With r2SCAN+U, we obtain for Fe2SbO6 in C2 a calculated band gap of 0.33 eV.
Calculations on indium trichloride in R-3c with r2SCAN+rVV10 yield a calculated band gap of 2.67 eV.
Calculations on Na2FeGaO4 (sodium iron gallium oxide) in R-3m with r2SCAN+U yield a calculated band gap of 1.89 eV.
With HSE06 hybrid DFT, we obtain for K2Tl8Se5 (potassium thallium selenide) in I422 a calculated band gap of 0.51 eV.
With r2SCAN+U, we obtain for Fe7O9F3 in P1 a calculated band gap of 2.49 eV.
Calculations on barium copper tin sulfide in P3121 with DD-r2SCANH with spin-orbit coupling yield a calculated band gap of 1.60 eV. Experimentally, BaCu2SnS4 (P3121) has a band gap of 1.88 eV (UV-vis diffuse reflectance).
With G0W0 with spin-orbit coupling, we obtain for LiSbS2 in C2/c a calculated band gap of 0.91 eV.
Calculations on tantalum(IV) telluride in Cm with r2SCAN+rVV10 yield a calculated band gap of 0.00 eV. When TaTe2 (C2/m) is measured, the band gap is 0 eV (metallic, no gap).
Calculations on Mo2ZnN (molybdenum zinc nitride) in P-6m2 with r2SCAN meta-GGA yield a calculated band gap of 0.00 eV.
With r2SCAN meta-GGA, we obtain for Sr2NiFeO6 in Fm-3m a calculated band gap of 0.00 eV.
With HSE06 hybrid DFT, we obtain for cubic rubidium germanium tribromide in Pm-3m a calculated band gap of 0.87 eV. Experiment gives RbGeBr3 (perovskite) a band gap of 2.74 eV.
Calculations on the Na-Li-Ba compound Na3LiBa in I4mm with r2SCAN meta-GGA yield a calculated band gap of 0.00 eV.